First-principles data

With r2SCAN, we obtain for V<sub>O</sub><sup>0</sup> (4-fold site) in CdO<sub>6</sub>Sr<sub>2</sub>Te in C2/m (periodic cell with 30 atoms) a computed largest energy gap near the Fermi level of 2.016 eV and a computed gap between the highest occupied and lowest unoccupied levels of 2.016 eV. When undoped CdO6Sr2Te (P21/c) is measured, the band gap is 3.8 eV (powder, diffuse reflectance).

Calculations on Pb<sub>Zn</sub> in zinc-blende SZn in F-43m (1/16 substitution) with HSE06 yield a computed largest energy gap near the Fermi level of 2.450 eV and a computed gap between the highest occupied and lowest unoccupied levels of 2.450 eV. In experiments on undoped SZn (cubic, F-43m), the band gap is 3.67 eV (298 K).

With HLE16, we obtain for As<sub>Se</sub> in ordered CdSe<sub>0.125</sub>Te<sub>0.875</sub> in P3m1 (1/4 substitution) a computed largest energy gap near the Fermi level of 1.478 eV and a computed gap between the highest occupied and lowest unoccupied levels of 0.000 eV.

Calculations on V<sub>Zr</sub><sup>0</sup> in a sheet of ordered Hf<sub>0.5</sub>Zr<sub>0.5</sub>STe (periodic cell with 36 atoms) with HISS (remark: doubtful) yield a computed largest energy gap near the Fermi level of 0.549 eV, a computed gap between the highest occupied and lowest unoccupied levels of 0.549 eV and a total spin moment per cell of 2 μ_B.

With B1WC, we obtain for Lu<sub>La</sub> in LaO<sub>4</sub>V in P2<sub>1</sub>/c (1/4 substitution) a computed largest energy gap near the Fermi level of 4.863 eV and a computed gap between the highest occupied and lowest unoccupied levels of 4.863 eV. Experimentally, undoped LaO4V (monoclinic monazite, P21/c) has a band gap of 3.5 eV (powder).

With PBEsol, we obtain for Y substituting for Mg in akimotoite (MgSiO3) in R-3 (1 in 8) a computed largest energy gap near the Fermi level of 5.568 eV and a computed gap between the highest occupied and lowest unoccupied levels of 0.000 eV. Experimentally, undoped MgSiO3 (enstatite, Pbca) has a band gap of 8.8 eV (300 K, normal-incidence specular reflectance).

With HSE06, we obtain for Rh substituting for Se (site 1 of 2) in epsilon-InSe in P-6m2 (1 in 16) a computed largest energy gap near the Fermi level of 0.977 eV and a computed gap between the highest occupied and lowest unoccupied levels of 0.000 eV. Experiment gives undoped InSe (P-6m2) a band gap of 1.31 eV (4 K, near-band-edge photoluminescence peak).

Calculations on Cl<sub>Se</sub> in Ca<sub>4</sub>N<sub>2</sub>Se in Cmcm (1/4 substitution) with PBEsol (remark: doubtful: the moment doesn't fit the electron count, so bands are partly filled on this k-mesh) yield a computed largest energy gap near the Fermi level of 0.489 eV and a computed gap between the highest occupied and lowest unoccupied levels of 0.000 eV.